NaCl-type barium selenide, (001) face, 6.6 Å thick layer; HSE06+D3(BJ); computed lowest direct band-gap energy E_dir 2.939 eV; vs experimental value: bulk BaSe (NaCl type, Fm-3m): smallest direct gap = 3.66 eV (single crystal, 2 K, direct gap at X point)
TiSiC2 (space group P3m1); HSEsol; computed lowest direct band-gap energy E_dir 1.695 eV
thortveitite-type magnesium pyroarsenate, (110) face, 5.2 Å thick layer; HSE06@PBE; computed lowest direct band-gap energy E_dir 5.018 eV
MoSeTe (space group P6_3mc), sheet, 1L nanosheet; LDA+SOC; computed lowest direct band-gap energy E_dir 1.174 eV
TaNbO5 (space group Cm), (010) face, 5.8 Å thick layer; PBE0@PBE; computed lowest direct band-gap energy E_dir 5.260 eV
Al2PAs (space group R3m), (11-20) surface, 9.9 Å film; HSE06; computed lowest direct band-gap energy E_dir 1.820 eV
GeSi2N4 (space group P2_1/m), (010) face, 7.4 Å thick layer; HSE06; computed lowest direct band-gap energy E_dir 2.191 eV
zinc-blende Si0.5Ge0.5; vdW-DF-cx; computed lowest direct band-gap energy E_dir 1.358 eV
AlN (aluminum nitride), (110) film, ~11 Å thick; r2SCAN; computed lowest direct band-gap energy E_dir 3.303 eV
Sc2BiO4Br (space group P4/mmm), (101) face, 7.2 Å thick layer; HSEsol; computed lowest direct band-gap energy E_dir 4.233 eV
ordered GeS0.5Se0.5 (space group P2_1/m), sheet, 2 ML; HSE06@PBE; computed lowest direct band-gap energy E_dir 1.821 eV; vs experimental value: bulk GeS0.5Se0.5 (alloy, Pnma): smallest direct gap = 1.38 eV (polarised absorption and photoreflectance)
In3AlGa2S3Se3 (space group Cm), sheet, 2 ML; PBE0@PBE; computed lowest direct band-gap energy E_dir 2.730 eV
monoclinic gallium(III) sulfide, (010) face, 12.8 Å thick layer; HSE06@PBE; computed lowest direct band-gap energy E_dir 2.758 eV; vs experimental value: bulk Ga2S3 (Cc): band gap = 3.4 eV
Ga2NAs, (11-20) film, with a thickness of about 7 Å, orientation given in the ordered crystal's own axes; HSE06; computed lowest direct band-gap energy E_dir 1.285 eV
orthorhombic MgSiN2 (space group Pna21), (010) surface, 12.9 Å film; PBE0@PBE; computed lowest direct band-gap energy E_dir 5.280 eV; vs experimental value: MgSiN2 (Pna21): smallest direct gap = 6.35 eV (film, optical transmittance)
akimotoite (MgSiO3) (space group R-3), (10-11) surface, 8.0 Å film; PBE+D3; computed lowest direct band-gap energy E_dir 3.109 eV; vs experimental value: bulk MgSiO3 (enstatite, Pbca): band gap = 8.8 eV (300 K, normal-incidence specular reflectance)
Sb4Se3Te3 (space group Pm), sheet, 2 layers; HSE06; computed lowest direct band-gap energy E_dir 0.885 eV
Al3P2As (space group Pmn2_1), (100) face, 9.9 Å thick layer; PBE; computed lowest direct band-gap energy E_dir 1.157 eV
ordered Ag2Se0.5Te0.5 (space group Pc); HSE06@PBE; computed lowest direct band-gap energy E_dir 0.512 eV
Cu2O (copper(I) oxide) (space group Pn-3m), (111) face, 7.3 Å thick layer; revPBE; computed lowest direct band-gap energy E_dir 0.625 eV; vs experimental value: bulk Cu2O (cuprite, Pn-3m): band gap = 2.17 eV (single crystal, 1.2 K, optical absorption)
MgTe (magnesium telluride), (11-20) film, approximately 9 Å thick, with S on the outermost Te sites; HSE06; computed lowest direct band-gap energy E_dir 3.584 eV
α-lithium aluminum oxide (space group R-3m), (11-20) face, 7.0 Å thick layer; PBE0@PBE; computed lowest direct band-gap energy E_dir 5.661 eV
GeBi2Te4 (space group R-3m); HSEsol; computed lowest direct band-gap energy E_dir 0.860 eV; vs experimental value: band gap = 0.18 eV
2H-cadmium iodide, sheet, 2 ML; PBE+D3(BJ); computed lowest direct band-gap energy E_dir 2.531 eV; vs experimental value: CdI2 (P63mc): smallest direct gap = 3.8 eV (at an unstated temperature, by optical reflectivity, on a single crystal)
In2Si2O7 (indium disilicate) (space group C2/m); HSE06@PBE; computed lowest direct band-gap energy E_dir 4.696 eV
NaLiAl2O4 (space group C2/m); HSE06@PBE; computed lowest direct band-gap energy E_dir 7.437 eV
HfPt3S3Se5 (space group Pm), sheet, 1L nanosheet; PBE+D3(BJ); computed lowest direct band-gap energy E_dir 0.762 eV
ordered Sn0.5Ge0.5O2, (001) film, ~8 Å slab cut parallel to the {101} planes of the tetragonal parent structure; WC; computed lowest direct band-gap energy E_dir 0.889 eV
Cd2ZnTe3 (space group Imm2), (010) surface, 6.7 Å film; HSE06@PBE; computed lowest direct band-gap energy E_dir 2.283 eV
TaVO5 (space group Pmn2_1), (100) face, 5.6 Å thick layer; revPBE; computed lowest direct band-gap energy E_dir 1.699 eV
InGa5Te6 (space group Cm), sheet, 2 ML; HSE06@PBE; computed lowest direct band-gap energy E_dir 1.923 eV
theta-aluminum oxide (space group C2/m); PBEsol; computed lowest direct band-gap energy E_dir 4.740 eV; vs experimental value: Al2O3 (sapphire, R-3c): band gap = 9.0 eV (300 K)